First-principles data

formula; symmetry; case; method; volume [Å³/atom]; lab value
B1 carborundum; -; -; non-SCC DFTB (tight binding); 11.4; SiC (R3m): volume = 10.33 Å³/atom (diffraction)
rhombohedral ZrSi3O8; R3m, no. 160; -; PBE; 20.2; -
cubic ZnGd; Pm-3m, no. 221; -; CHGNet 0.3.0 (machine-learned potential); 23.7; volume = 23.68 Å³/atom (diffraction)
monoclinic Mo3HfN4; P2/m, no. 10; -2% biaxial strain parallel to (001); PBE; 10.2; -
RhCo4Ni; Cm; +2% biaxial strain in the (001) plane; PET-OMat-S (machine-learned potential); 11.7; -
Ga7Te10; R32; -1% biaxial strain in the (0001) plane; PBE; 32.8; unstrained Ga7Te10 (R32): volume = 31.10 Å³/atom (diffraction)
trigonal B2NP; P3m1, no. 156; +0.5% [1-100] uniaxial strain; BLYP; 9.1; -
tetragonal HgMgI4; P-4m2, no. 115; +0.75% biaxial strain parallel to (001); PBE+D3(BJ); 40.0; -
orthorhombic Sn4NiTb; Cmmm, no. 65; -; PBE; 23.7; -
Ba2Hf2O5S; Pmmm; at 6 GPa; PBE; 16.0; -
hexagonal sodium monosulfide; P63/mmc, no. 194; -; r2SCAN; 19.9; Na2S (Fm-3m): volume = 23.39 Å³/atom (diffraction)
orthorhombic CuY2KS4; Cmcm, no. 63; -0.5% biaxial strain parallel to (001); PBEsol; 21.8; unstrained CuY2KS4 (Cmcm): volume = 22.50 Å³/atom (diffraction)
cubic Ir4InCuO8; F-43m, no. 216; -1.2% [110] uniaxial strain; MACE-MPA-0 (machine-learned potential); 12.4; -
L10 FeNi; P4/mmm; +1% biaxial strain in the (001) plane; PBEsol; 10.9; unstrained FeNi (P4/mmm): volume = 11.49 Å³/atom (diffraction)
TiMo2SiC4; P3m1; P3m1 order with 40% unlike pairs; PBEsol; 12.0; -
Nb3TiO8; Cmmm; -1.5% uniaxial strain along [010]; r2SCAN; 11.4; -